DFT results

Calculations on nickel (Fm-3m) with DFT (PBEsol) (remark: doubtful) yield an elastic stiffness c11 of 315.9 GPa, an elastic stiffness c12 of 179.5 GPa, a Voigt-Reuss-Hill Poisson ratio ν_VRH of 0.290 and a speed of sound (longitudinal, polycrystalline) of 6.291 km s⁻¹. As measured, it has a C11 of 250 GPa (single crystal, 298 K, demagnetised), a C12 of 150 GPa (rounded values), a Poisson's ratio of 0.3 (annealed) and a longitudinal speed of sound of 6.04 km/s (polycrystal, 295 K).

With DFT (PBE), we obtain for tungsten carbide (P63mc) (with the lattice vectors of WN) an elastic stiffness c11 of 444.0 GPa, an elastic stiffness c12 of 234.9 GPa, an elastic stiffness c13 of 236.8 GPa, an elastic stiffness c33 of 638.1 GPa and an elastic stiffness c44 of -8.94 GPa.

Calculations on Al4C2Sn (R3m) with PET-MAD-S 1.6 (machine-learned potential) yield an elastic stiffness c11 of 192.0 GPa, an elastic stiffness c12 of 82.10 GPa, an elastic stiffness c13 of 41.78 GPa, an elastic stiffness c33 of 81.87 GPa and an elastic stiffness c44 of -280.9 GPa.

With MACE-MPA-0 (machine-learned potential), we obtain for NbZrO4 (P-4m2) an elastic stiffness c11 of 314.8 GPa, an elastic stiffness c12 of 225.0 GPa, an elastic stiffness c13 of 83.54 GPa, an elastic stiffness c33 of 280.6 GPa and an elastic stiffness c44 of -35.89 GPa.

With SevenNet-l3i5 (machine-learned potential), we obtain for LaLuO3 (P3m1) an elastic stiffness c11 of 191.6 GPa, an elastic stiffness c12 of 141.0 GPa, an elastic stiffness c13 of 75.90 GPa, an elastic stiffness c33 of 139.9 GPa and an elastic stiffness c44 of 56.07 GPa.

Calculations on WNi2 (I4/mmm) with DFT (PBE) (remark: doubtful: the cell is unstable against strain in DFT) yield an elastic stiffness c11 of 260.6 GPa, an elastic stiffness c12 of 280.6 GPa, an elastic stiffness c13 of 190.1 GPa, an elastic stiffness c33 of 429.2 GPa and an elastic stiffness c44 of 107.2 GPa.

With EAM (force field), we obtain for TaCuAl2 (I-4m2) (remark: doubtful: it relaxed to a cell whose proportions differ from the given one's by over 8%) an elastic stiffness c11 of 112.0 GPa, an elastic stiffness c12 of 154.3 GPa, an elastic stiffness c13 of 118.7 GPa, an elastic stiffness c33 of 133.5 GPa and an elastic stiffness c44 of 61.24 GPa.

Calculations on TaSiGe2 (R3m) with PET-MAD-S 1.6 (machine-learned potential) yield an elastic stiffness c11 of 80.48 GPa, an elastic stiffness c12 of 45.01 GPa, an elastic stiffness c13 of 73.22 GPa, an elastic stiffness c33 of 152.0 GPa and an elastic stiffness c44 of -6.67 GPa.

With MACE-MPA-0 (machine-learned potential), we obtain for MoCo (Pm-3m) (remark: not the ground state) an elastic stiffness c11 of 131.8 GPa, an elastic stiffness c12 of 272.3 GPa and an elastic stiffness c44 of 80.71 GPa.

Calculations on MnLi3 (P4/mmm) with PET-OMat-S (machine-learned potential) yield an elastic stiffness c11 of 57.79 GPa, an elastic stiffness c12 of -7.41 GPa, an elastic stiffness c13 of 11.71 GPa, an elastic stiffness c33 of 31.32 GPa, an elastic stiffness c44 of 14.78 GPa and a highest phonon frequency at q = 0 for the cell used in the calculation of 395.4 cm-1.

Calculations on ScBN2 (P3m1) (with the lattice vectors of AlBN2) with DFT (PBE) yield an elastic stiffness c11 of 326.1 GPa, an elastic stiffness c12 of 252.9 GPa, an elastic stiffness c13 of 330.7 GPa, an elastic stiffness c33 of 656.5 GPa and an elastic stiffness c44 of -295.3 GPa.

With PET-MAD-S 1.6 (machine-learned potential), we obtain for Sc2GaN3 (P-3m1) (with the lattice vectors of Sc2InN3) an elastic stiffness c11 of 298.8 GPa, an elastic stiffness c12 of 77.47 GPa, an elastic stiffness c13 of 28.97 GPa, an elastic stiffness c33 of 347.2 GPa and an elastic stiffness c44 of 46.94 GPa.

With PET-MAD-S 1.6 (machine-learned potential), we obtain for LiCu4PBi2 (P4/mmm) an elastic stiffness c11 of 49.14 GPa, an elastic stiffness c12 of 30.85 GPa, an elastic stiffness c13 of 40.67 GPa, an elastic stiffness c33 of 99.07 GPa and an elastic stiffness c44 of -20.90 GPa.

With MACE-MPA-0 (machine-learned potential), we obtain for NiCdCuAl (F-43m) an elastic stiffness c11 of 90.45 GPa, an elastic stiffness c12 of 117.2 GPa and an elastic stiffness c44 of 49.85 GPa.

Calculations on Ir4ZrGa3 (Im-3m) with PET-MAD-S 1.6 (machine-learned potential) yield an elastic stiffness c11 of 175.3 GPa, an elastic stiffness c12 of 216.3 GPa and an elastic stiffness c44 of 79.06 GPa.

Calculations on TaSiGeC (R3m) with PET-OMAD-S (machine-learned potential) yield an elastic stiffness c11 of 163.2 GPa, an elastic stiffness c12 of 96.91 GPa, an elastic stiffness c13 of 139.2 GPa, an elastic stiffness c33 of 212.4 GPa and an elastic stiffness c44 of -53.61 GPa.